DFT results

orthorhombic KAg3ZrSe2S2 (Cmm2, no. 35) (+2% biaxial strain in the (001) plane) was studied in GGA-PBEsol, where its calculated band gap equals 1.13 eV.
trigonal Zn3SiSe2F6 (P-3m1, no. 164) (on the lattice of Zn3SiS2F6) was studied in rev-vdW-DF2, where its calculated band gap equals 2.81 eV.
trigonal Ba3Fe2PbO9 (P-3m1, no. 164) was studied in M06-SX (remark: not the ground state), where its calculated band gap equals 0.00 eV.
In the lab, WSnO4 (Pnna) shows a band gap of 1.7 eV (α, approximate). Within GGA-PBEsol, orthorhombic WSnO4 (Pnna, no. 52) is found to have a calculated band gap of 0.86 eV.
orthorhombic Li2Ba2BiSb (Imma, no. 74) (-1% biaxial strain in the (001) plane) was studied in HSE, where its calculated band gap equals 0.67 eV.
Within GFN1-xTB (tight binding), rhombohedral Ge3Si4C3 (R3m, no. 160) (+3% uniaxial strain along [11-20]) is found to have a calculated band gap of 0.00 eV.
Within RS-DDH, trigonal LiCaLuF6 (P3, no. 143) (+1.6% uniaxial strain along [1-100]) is found to have a calculated band gap of 12.42 eV.
Within HSE, trigonal InGa2Al3As6 (P3m1, no. 156) (on the lattice of InGa2Al3P6) is found to have a calculated band gap of 1.55 eV.
trigonal ScNb3C2P2 (P3m1, no. 156) (-0.5% uniaxial strain along [1-100]) was studied in r²SCAN+D3(BJ), where its calculated band gap equals 0.00 eV.
Within HSE, monoclinic MoW5Ir4Ni2 (Cm, no. 8) (+2.4% biaxial strain in the (001) plane, other dimensions held) is found to have a calculated band gap of 0.00 eV.
Within HSEsol, BaSrCdLaTe4 (P2/m) is found to have a calculated band gap of 0.00 eV.
cubic NiIn4 (Im-3m, no. 229) was studied in PBEsol+SOC, where its calculated band gap equals 0.00 eV.
Cs2CeI6 (Fm-3m) was studied in HSE, where its calculated band gap equals 1.85 eV.
Within MS0, SrNiBr6 (R-3) is found to have a calculated band gap of 0.85 eV.
Within BEEF-vdW, monoclinic La2AsSe (C2/c, no. 15) is found to have a calculated band gap of 0.00 eV.
Nb2TiMo (P4/mmm) (on the lattice of Nb2WMo) was studied in HSE, where its calculated band gap equals 0.00 eV.
Experiment gives AgCd2GaS4 (Pmn21) a band gap of 2.28 eV (single crystal, 297 K, optical absorption edge). Within r²SCAN, wurtz-stannite AgCd2GaS4 is found to have a calculated band gap of 1.56 eV.
NaInSbH (P63mc) was studied in TPSSh, where its calculated band gap equals 1.41 eV.
Measurements on NbRu3 (phase not stated) find a band gap of 0 eV (a metal, no gap). L12 NbRu3 was studied in PBEsol+SOC, where its calculated band gap equals 0.00 eV.
tetragonal Ag2CuIn2 (I4/mmm, no. 139) was studied in HSE, where its calculated band gap equals 0.00 eV.
An ultrathin sheet of Ge2SeTe (-1.5% biaxial strain in its plane) was studied in WC, where its calculated band gap equals 0.42 eV.
Within HSE, tetragonal Ba5Si (P4/mmm, no. 123) is found to have a calculated band gap of 0.00 eV.
Within HSE, tetragonal Ca4Sb2S (I-42d, no. 122) (+1% biaxial strain in the (001) plane) is found to have a calculated band gap of 1.81 eV.
triclinic Cs2PbO2 (P-1, no. 2) was studied in r²SCAN0, where its calculated band gap equals 3.59 eV.
Within r²SCAN, orthorhombic Au2GaSn2 (Cmc21, no. 36) (+2.4% uniaxial strain along [010], other dimensions held) is found to have a calculated band gap of 0.00 eV.
Within DD-r²SCANH, triclinic C4H6O2S2 (P-1, no. 2) (at 3 GPa) is found to have a calculated band gap of 4.99 eV.
Within r²SCAN, monoclinic FePTe (P21/c, no. 14) is found to have a calculated band gap of 1.03 eV.
tetragonal Ti2Co2Pd2GaAl (P-4m2, no. 115) was studied in HSE, where its calculated band gap equals 0.00 eV.
Experiment gives PbO (P4/nmm) a band gap of 1.9 eV (tetragonal, indirect). Within r²SCAN+rVV10, α-lead(II) oxide is found to have a calculated band gap of 1.92 eV.
hexagonal Hf2ReCo3 (P63/mmc, no. 194) was studied in GGA-PBEsol, where its calculated band gap equals 0.00 eV.
trigonal InZnVF6 (P312, no. 149) (spins alternating (0001) planes) was studied in GGA-PBEsol, where its calculated band gap equals 0.00 eV.
Within GGA-PBEsol, tetragonal LuLiSn2 (P4/nmm, no. 129) (on the lattice of LuZnSn2) is found to have a calculated band gap of 0.00 eV.